HfNiPtZn (#119) by r2SCAN meta-GGA -> compression modulus 183 GPa
Au2Br3Se (#2) by r2SCAN+rVV10 -> compression modulus 20 GPa
C8H7BaNO5 (#2) by r2SCAN+rVV10 -> compression modulus 31 GPa
rock-salt zinc oxide (#225) by r2SCAN meta-GGA -> compression modulus 193 GPa [lab value: bulk modulus 202.5 GPa (powder, 300 K, high-pressure X-ray diffraction)]
Al2Li3 (#166) by r2SCAN meta-GGA -> compression modulus 40 GPa
Fe5Sn (P-3m1) by r2SCAN meta-GGA -> compression modulus 147 GPa
Sr2NiZn (R3m) by r2SCAN+rVV10 -> compression modulus 26 GPa
EuHgPb (#186) by r2SCAN meta-GGA -> compression modulus 43 GPa
AlLuNi (#189) by r2SCAN meta-GGA -> compression modulus 109 GPa
BaInNi2 (#166) by r2SCAN meta-GGA -> compression modulus 60 GPa
ordered Sr0.5Ca0.5SnP (#99) by r2SCAN+rVV10 -> compression modulus 50 GPa
cesium triborate (#19) by r2SCAN meta-GGA -> compression modulus 30 GPa